Task: estimate the r²SCAN+rVV10 result for Ni₃Ir(11-20) surface (#166) (slab thickness = 5.2 Å).
Answer: magnetic moment per atom 0.85 Bohr magnetons per atom

Task: estimate the PBE result for L12 GaFe₃.
Answer: magnetic moment per atom 1.72 Bohr magnetons per atom

Q: What does vdW-DF-C09 give for a (100) surface slab of vanadium dioxide (≈11 Å thick, O → S substitution at the outermost O sites)?
A: The magnetic moment per atom is 0.32 Bohr magnetons per atom.

Task: estimate the PBEsol result for L12 Co₃Ti(111) surface (slab thickness = 8.2 Å).
Answer: magnetic moment per atom 0.71 Bohr magnetons per atom

Q: What does WC give for Ni₂Co₃ (#12)?
A: The magnetic moment per atom is 1.23 Bohr magnetons per atom.
Measurements on Co0.6Ni0.4 (alloy, Fm-3m) find a saturation moment per atom of 1.33 μB.

Q: What does rev-vdW-DF2 give for a sheet of H2FeO2 (P-3m1) (1 layer)?
A: The magnetic moment per atom is 0.80 Bohr magnetons per atom.

Q: What does LDA give for the (111) surface of Co (Fm-3m) (10.2 Å film)?
A: The magnetic moment per atom is 1.65 Bohr magnetons per atom.

Q: What does PBEsol give for the (11-20) surface of CoCu (P-6m2) (8.6 Å film)?
A: The magnetic moment per atom is 0.85 Bohr magnetons per atom.

Task: estimate the vdW-DF-C09 result for Co2PtNiAl4 (Amm2) (remark: doubtful: it relaxed to a cell whose proportions differ from the given one's by over 8%).
Answer: magnetic moment per atom 0.04 Bohr magnetons per atom

Q: What does LDA give for NiPd (#166)?
A: The magnetic moment per atom is 0.49 Bohr magnetons per atom.

Task: estimate the PBEsol result for Al6Co2Ni (P-31m).
Answer: magnetic moment per atom 0.13 Bohr magnetons per atom

Q: What does PBEsol give for VTiO₄(010) surface (#7) (slab thickness = 13.7 Å)?
A: The magnetic moment per atom is 0.17 Bohr magnetons per atom.

Task: estimate the PBE result for the (001) surface of FeNi2 (I4/mmm) (10.6 Å film).
Answer: magnetic moment per atom 1.32 Bohr magnetons per atom

Task: estimate the PBEsol result for NiCo₄Fe₅(110) surface (#123) (slab thickness = 7.9 Å).
Answer: magnetic moment per atom 2.14 Bohr magnetons per atom

Task: estimate the PBEsol result for the (100) surface of β-MnO2 (P42/mnm) (8.9 Å film) (remark: not the ground state).
Answer: magnetic moment per atom 1.00 Bohr magnetons per atom

Task: estimate the r²SCAN result for a (101) surface slab of FeNi (~10 Å slab cut parallel to {111} of the cubic parent structure, with Al occupying the outermost Fe sites).
Answer: magnetic moment per atom 1.12 Bohr magnetons per atom

Task: estimate the LDA result for FeCo(100) surface (#65) (slab thickness = 4.2 Å).
Answer: magnetic moment per atom 2.32 Bohr magnetons per atom

Q: What does PBE give for a (001) film of FeSb2 (about 8 Å thick, with Cr for the outermost Fe)?
A: The magnetic moment per atom is 0.72 Bohr magnetons per atom.

Task: estimate the LDA result for ordered FeSe₀.₅Te₀.₅ (#129).
Answer: magnetic moment per atom 1.07 Bohr magnetons per atom

Q: What does PBE give for Mn₂LaSi₂ (#139)?
A: The magnetic moment per atom is 0.71 Bohr magnetons per atom.
Measurements on it find a net moment of 0.688 μB/atom (give or take 0.08, the ferromagnetic component of a canted order, at 3 K, by neutron diffraction, on a powder).

Q: What does HSE06 give for ScBi2FeO6 (R3) (remark: not the ground state)?
A: The magnetic moment per atom is 0.50 Bohr magnetons per atom.

Task: estimate the revPBE result for Co₃Ti₃SiGe₂ (#174).
Answer: magnetic moment per atom 0.08 Bohr magnetons per atom

Q: What does PBE give for PtMnCu₂S₄ (#42)?
A: The magnetic moment per atom is 0.22 Bohr magnetons per atom.

Q: What does r²SCAN give for a (110) surface slab of CoVSi (thickness ≈ 12 Å, indices referred to the ordered cell, Ti substituted for the outermost Si)?
A: The magnetic moment per atom is 0.13 Bohr magnetons per atom.